Computed values

Q: What does r2SCAN+rVV10 give for C14H20N2NaO2P (Cc)?
A: The volume per atom is 9.5 Å³ per atom.

In experiments on Al (Fm-3m), the volume is 16.60 Å³/atom (diffraction).
Task: estimate the r2SCAN result for dhcp Al (P63/mmc).
Answer: volume per atom 16.0 Å³ per atom

Task: estimate the r2SCAN result for cubic Cs2PbPdF6 (Fm-3m).
Answer: volume per atom 19.4 Å³ per atom

Q: What does r2SCAN+rVV10 give for Sr2SnTe4 (Ama2)?
A: The volume per atom is 36.9 Å³ per atom.

Q: What does r2SCAN give for trigonal HfMn3 (P3m1)?
A: The volume per atom is 15.6 Å³ per atom.

Q: What does r2SCAN give for Cs2Pb(OH)6 (R-3)?
A: The volume per atom is 13.3 Å³ per atom.

Task: estimate the r2SCAN+rVV10 result for orthorhombic Ag2SbTe3 (Immm).
Answer: volume per atom 26.4 Å³ per atom

Q: What does r2SCAN give for orthorhombic YNiCu3 (Cmcm)?
A: The volume per atom is 14.8 Å³ per atom.

Task: estimate the r2SCAN result for tetragonal W4Mo5 (I4/mmm).
Answer: volume per atom 15.8 Å³ per atom

Q: What does r2SCAN+rVV10 give for orthorhombic RbPb2PuCl8 (Pmmm)?
A: The volume per atom is 28.5 Å³ per atom.

Q: What does r2SCAN give for V2FeIr9 (P4/mmm)?
A: The volume per atom is 13.8 Å³ per atom.

As measured, CaMnP2O7 (P-1) has a volume of 11.81 Å³/atom (diffraction).
Q: What does r2SCAN+U give for triclinic calcium manganese diphosphate (P-1)?
A: The volume per atom is 11.8 Å³ per atom.

Task: estimate the r2SCAN result for orthorhombic YMgAl3 (Cmcm).
Answer: volume per atom 20.6 Å³ per atom

In the lab, ZnFe2O4 (Fd-3m) shows a volume of 10.74 Å³/atom (diffraction).
Task: estimate the r2SCAN+U result for trigonal ZFO (P3m1).
Answer: volume per atom 10.8 Å³ per atom

Task: estimate the r2SCAN result for Li2AgPuCl6 (R3).
Answer: volume per atom 23.3 Å³ per atom

Q: What does r2SCAN give for Sc3Zr2Cu3 (Immm)?
A: The volume per atom is 18.7 Å³ per atom.

Task: estimate the r2SCAN result for Y2Cu2Sn (Cmmm).
Answer: volume per atom 21.2 Å³ per atom

Q: What does r2SCAN+rVV10 give for orthorhombic C12H12CoN10O2 (Aea2)?
A: The volume per atom is 9.9 Å³ per atom.

Q: What does r2SCAN give for orthorhombic Nb3V2Mo (Cmmm)?
A: The volume per atom is 16.3 Å³ per atom.

Q: What does r2SCAN give for tetragonal RhCu2Au (I4/mmm)?
A: The volume per atom is 13.6 Å³ per atom.

Task: estimate the r2SCAN result for Cs3Ba(PO4)2 (C2/m).
Answer: volume per atom 19.9 Å³ per atom

Q: What does r2SCAN+U give for monoclinic YCoFeO5 (P2_1/c)?
A: The volume per atom is 10.9 Å³ per atom.

Task: estimate the r2SCAN result for BiMgO3 (R-3).
Answer: volume per atom 13.5 Å³ per atom

Task: estimate the r2SCAN+rVV10 result for hexagonal Ca6RhBi2 (P-62m).
Answer: volume per atom 30.0 Å³ per atom